At the MACE-MPA-0 (machine-learned potential) level, Pt (Fm-3m) shows a cell volume per atom of 15.7 Å3/atom. As measured, Pt (Fm-3m) has a volume of 15.09 Å³/atom (diffraction). According to PET-MAD-S 1.6 (machine-learned potential), ZnIn2Se4 (Aem2) (-2.4% biaxial strain in the (001) plane) has a cell volume per atom of 26.7 Å3/atom. When unstrained ZnIn2Se4 (I-4) is measured, the volume is 26.60 Å³/atom (diffraction). According to PBE, ZnSiN2 (R3m) (-1.6% biaxial strain in the (0001) plane) has a cell volume per atom of 10.5 Å3/atom. According to r2SCAN, Pb4SSeTe2 (Pmm2) (+1.6% biaxial strain in the (010) plane) has a cell volume per atom of 32.4 Å3/atom. At the PBEsol level, Ni₃PtGe₄ (P4/mmm, No. 123) shows a cell volume per atom of 13.4 Å3/atom. According to PBEsol, CrB-type CaSi (Cmcm, No. 63) (under uniaxial strain of -3% in the [010] direction) has a cell volume per atom of 22.6 Å3/atom. Measurements on unstrained CaSi (Cmcm) find a volume of 24.22 Å³/atom (diffraction). According to LDA, Au₅Na (P6/mmm, No. 191) has a cell volume per atom of 19.7 Å3/atom. At the PBE level, SnCoNa₂O₄ (C2/m, No. 12) shows a cell volume per atom of 11.8 Å3/atom. At the MACE-MPA-0 (machine-learned potential) level, stannite-type SnFeCu₂Se₄ (under uniaxial strain of -0.5% in the [110] direction) shows a cell volume per atom of 23.5 Å3/atom. At the optB88-vdW level, Mn₂SeTe (P-6m2, No. 187) shows a cell volume per atom of 21.0 Å3/atom. According to PBE, wurtzite ZnO (P = 20 GPa) has a cell volume per atom of 11.0 Å3/atom. When ZnO (P63mc) at ambient pressure is measured, the volume is 11.90 Å³/atom (293 K, diffraction). At the PBE+D3 level, PbGeC₂ (P-4m2, No. 115) (under uniaxial strain of +1% in the [110] direction) shows a cell volume per atom of 15.1 Å3/atom. At the MACE-MPA-0 (machine-learned potential) level, ZrCrNbN3 (Imm2) shows a cell volume per atom of 10.7 Å3/atom. At the PBEsol level, Ba2ZrTiO6 (P4mm) (+1.5% biaxial strain in the (001) plane) shows a cell volume per atom of 14.0 Å3/atom. At the r2SCAN level, B11 AgZr shows a cell volume per atom of 20.0 Å3/atom. In experiments on AgZr (P4/nmm), the volume is 19.85 Å³/atom (diffraction). At the r2SCAN+rVV10 level, Mo₃WSe₂Te₆ (P3m1, No. 156) (ε_biax = -1.2% in the (0001) plane) shows a cell volume per atom of 23.9 Å3/atom.